- ordered Mg₀.₅Zn₀.₅O (P4̄m2, No. 115): DFT (PBEsol) shear modulus (Hill average) 42.30 GPa, Young's modulus (Hill average) 114.7 GPa, highest zone-centre vibration of the computed cell 536.5 cm⁻¹, energy of mixing from ZnO and MgO in the F-43m structure -13.90 meV/atom, Poisson's ratio (Hill average) 0.356, longitudinal speed of sound in a polycrystal 6.657 km/s
- B1 InSe, (001) in-plane biaxial strain of +2.25%, no out-of-plane cell relaxation: hybrid DFT (HSE06) (remark: without LO-TO splitting) top optical phonon 93 cm⁻¹ [experimental value: unstrained InSe (gamma (layered), R3m): highest zone-centre phonon 227 cm⁻¹ (Raman)]
- ordered Pd₂Ge₀.₅Si₀.₅ (P4/mmm, No. 123): DFT (PBEsol) resistivity at 300 K 7 μΩ cm
- ordered Hf₀.₅Ti₀.₅MoN₂ (P2/m, No. 10): AM05 density of states within about 0.2 eV of the Fermi level 0.332 states/eV per atom
- AlAg₃Sr₂ (Cm, No. 8): DFT (PBEsol) density of states within about 0.2 eV of the Fermi level 0.614 states/eV per atom, shear modulus (Hill average) 18.69 GPa, Young's modulus (Hill average) 49.72 GPa, Drude plasma energy (mean over directions) 3.351 eV, resistivity times mean free path, ρλ (mean over directions) 19.90 10⁻¹⁶ Ω m², Poisson's ratio (Hill average) 0.330
- Lu2CoNi3 (R-3m): r2SCAN+rVV10 energy of formation -0.4 eV per atom
- BiHfZn (P4/nmm, No. 129): DFT (r2SCAN) (remark: without LO-TO splitting) top optical phonon 175 cm⁻¹
- Zn₆TeS₄Se (Cm, No. 8): PET-OMAD-S+D3(BJ) (machine-learned potential) shear modulus (Hill average) 30.19 GPa, Young's modulus (Hill average) 79.70 GPa, Poisson's ratio (Hill average) 0.320, longitudinal speed of sound in a polycrystal 4.802 km/s, transverse speed of sound in a polycrystal 2.471 km/s, elastic Debye temperature 301.8 K
- MnHgCd₂S₄ (R3m, No. 160): BLYP (remark: not the ground state; doubtful: it includes the strain energy of another functional's geometry) energy of formation -0.7 eV per atom
- GaPbIO6 (P312), +0.5% biaxial strain in the (0001) plane: DFT (PBEsol) static permittivity 18
- Mg2Si3GeO10 (P-1): DFT (PBEsol) static permittivity 9
- Rb2AuBr (Cmcm): hybrid DFT (HSE06) calculated smallest direct gap 0.812 eV
- MgCu4P2 (P42/mnm), -2.4% biaxial strain in the (001) plane: DFT (r2SCAN) volume 13 Å³ per atom
- Ga₂Ca₂O₅ (Fmmm, No. 69): DFT (r2SCAN) highest zone-centre vibration of the computed cell 743.2 cm⁻¹
- ordered Ta₀.₅Nb₀.₅Mo₄ (Cmmm, No. 65), biaxially strained by +1% in the (001) plane: DFT (PBEsol) (remark: without LO-TO splitting) top optical phonon 263 cm⁻¹
- PdV₆Sb (Pm3̄, No. 200): MACE-MPA-0 (machine-learned potential) (remark: without LO-TO splitting) top optical phonon 168 cm⁻¹